GeGa3SbSe7 (P3m1, No. 156) was studied in GGA-PBE, where its density of states within about 0.4 eV of the Fermi energy equals 0.190 states/eV per atom. Within PBE+U, titanium nitride fluoride (F-43m, No. 216) (using the HfNF cell parameters) (remark: without LO-TO splitting) is found to have a top zone-centre optical mode of 429 cm-1. Within GGA-PBEsol, SiGe3C4 (P-43m) (-1.5% biaxial strain in the (111) plane) (remark: without LO-TO splitting) is found to have a top zone-centre optical mode of 804 cm-1. HgCdSTe (R3m) was studied in Stillinger-Weber (force field), where its modulus of rigidity (Hill average) equals 21.06 GPa, its Hill Young's modulus EH equals 55.10 GPa, its C11 equals 71.48 GPa, its C12 equals 30.67 GPa, its C13 equals 34.74 GPa and its C33 equals 91.50 GPa. Within GGA-PBE, TaMo3 (Pmma, No. 51) is found to have a calculated band gap Eg of 0.00 eV. Within GGA-PBE, antiperovskite Sc3InN (Pm-3m, No. 221) is found to have a density of states within about 0.2 eV of the Fermi energy of 0.491 states/eV per atom. PbZnTe2 (R-3m) was studied in GGA-PBE, where its density of states within about 0.2 eV of the Fermi energy equals 0.179 states/eV per atom and its average band velocity magnitude at EF equals 5.603 10⁵ m/s. Within GGA-PBEsol, diiron silicide (P6_3/mmc, No. 194) (under an applied pressure of 1.5 GPa) is found to have a calculated band gap Eg of 0.00 eV. Within GGA-PBEsol, Sr2HfSnO6 (P4/mcc, No. 124) is found to have a relative energy vs. I4/m ordering of 5.489 meV/atom. SiGe7 (P-43m, No. 215) was studied in PBE+D2 (remark: doubtful: it includes the strain energy of another functional's geometry), where its ΔHf equals 0.01 eV atom⁻¹. In2GaAs3 (I-4m2, No. 119) was studied in PBEsol+D3, where its volume equals 26.2 A^3/atom. Within PBE+D3(BJ), W4Se5Te3 (Cm, No. 8) (+2.4% equibiaxial strain in (100), other strain components zero) is found to have a hole eff. mass (directional harmonic avg.) of 0.894 m_e, an energy difference ΔE with respect to the unstrained lattice of 14.85 meV/atom and a mean in-plane stress σ∥ (positive = tensile) of 4.445 GPa. Within GGA-PBEsol, Au2Ag3Pd3In2 (Pm, No. 6) (ordering with Pm symmetry, 29% of pairs unlike) is found to have a density of states within about 0.2 eV of the Fermi energy of 0.346 states/eV per atom and an energy measured from that of the Pm ordering with an unlike-pair fraction of 67% of 7.332 meV/atom. Within GGA-PBE, barium hydride (P6_3/mmc, No. 194) is found to have a calculated band gap Eg of 1.77 eV. In the lab, unstrained GaAs (cubic, F-43m) shows a density of 5.318 g/cm³ (300 K). Within GGA-PBE, gallium(III) arsenide (under biaxial strain of -1% in the (001) plane) is found to have a D_calc of 5.064 g/cc, a mean nearest-neighbour distance of 2.488 Å, a smallest first-neighbour distance of gallium of 2.488 Å, a largest Ga–ligand distance in the first coordination shell of 2.488 Å and a perpendicular strain ε⊥ along the (001) normal of 0.870 %. Within DFT-LDA, MgZnO2 (R-3m, No. 166) (remark: doubtful: it includes the strain energy of another functional's geometry) is found to have a relative total energy (P4mm phase taken as zero) of 7.12 meV/atom. As measured, InS (Pnnm) has a smallest direct gap of 2.44 eV (single crystal, 300 K, optical measurements). indium monosulfide (P-6m2, No. 187) was studied in PBE0, where its calculated minimum vertical band gap equals 2.171 eV. Within GGA-PBEsol, MgSnN2 (I-42d) (remark: doubtful) is found to have an orientationally averaged electronic relative permittivity εr,∞ of 6.412 and an isotropically averaged refractive index n(λ → ∞) of 2.532. As measured, Al0.5In0.5N (alloy, wurtzite, P63mc) has an optical gap of 2.56 eV (film, sputtered on sapphire, degenerate n-type 10^20-10^21 cm-3, Burstein-Moss shifted). InAlN2 (Pmn21) was studied in DFT-LDA, where its calculated minimum vertical band gap equals 1.067 eV. Within SevenNet-0 (machine-learned potential), InGa2AlSb4 (Pmm2) (-1.5% biaxial strain in the (100) plane) is found to have an energy difference ΔE with respect to the unstrained lattice of 2.708 meV/atom and a mean in-plane stress σ∥ (positive = tensile) of -0.912 GPa. Within GGA-PBE, MgPb2Zn5Te8 (P3m1, No. 156) is found to have a D_calc of 5.486 g/cc, a mean nearest-neighbour distance of 2.746 Å, a unit-cell parameter a of 4.429 Å, a cell length c of 31.84 Å and an average nearest-neighbor distance at the 4-coordinate Pb site of 3.147 Å. Within HSE06+D3(BJ), an ultrathin sheet of GeSSe (under an in-plane biaxial strain of +2%) (remark: doubtful) is found to have a VBM depth below vacuum of 6.68 eV. Within GGA-PBE, disilicon dinitride oxide (Cmc2_1, No. 36) (under an applied pressure of 10 GPa) is found to have a largest N–ligand distance in the first coordination shell of 1.717 Å and a relative volume change of -8.465 %. Within WC, strontium subnitride (R-3m, No. 166) (+2.4% uniaxial strain parallel to [0001]) is found to have a density of states within about 0.2 eV of the Fermi energy of 0.275 states/eV per atom, an average band velocity magnitude at EF of 5.363 10⁵ m/s, an energy difference ΔE with respect to the unstrained lattice of 2.743 meV/atom and a stress along the uniaxial loading direction (positive for tension) of 1.331 GPa. In experiments on TiZrO4 (alloy, Pbcn), the band gap is 3.65 eV (diffuse reflectance at room temperature). TiZrO4 (R-3m) was studied in HSE06 hybrid DFT, where its calculated minimum vertical band gap equals 3.454 eV. Within r2SCAN meta-GGA, YRh2Si2 (I4/mmm, No. 139) (under an applied pressure of 2 GPa) is found to have a relative volume change of -1.172 %. As measured, unstrained Ge (P43212) has a volume of 20.45 Å³/atom (diffraction). germanium-III (+0.75% uniaxial strain parallel to [110]) was studied in GFN1-xTB (tight binding), where its volume equals 22.4 A^3/atom. ZrTi3O8 (Pm) (+2% uniaxial strain along [100], other dimensions held) was studied in GGA-PBEsol, where its calculated band gap Eg equals 2.86 eV. GaAlBAs3 (P3m1, No. 156) was studied in PET-MAD-S 1.6 (machine-learned potential), where its modulus of rigidity (Hill average) equals 53.38 GPa, its Hill Young's modulus EH equals 131.2 GPa, its C11 equals 148.6 GPa, its C12 equals 45.38 GPa, its C13 equals 34.37 GPa and its C33 equals 206.7 GPa. Within MACE-MPA-0 (machine-learned potential), Hg2Zn2S3Se (P3m1, No. 156) is found to have a ΔHf of -0.43 eV atom⁻¹. Within PW91, NbV2MoS6 (R3, No. 146) (remark: doubtful: it includes the strain energy of another functional's geometry) is found to have a ΔHf of -1.03 eV atom⁻¹. HfSnO4 (Cmmm, No. 65) (under biaxial strain of +1.6% in the (100) plane) was studied in PBE0@PBE, where its calculated band gap Eg equals 4.47 eV.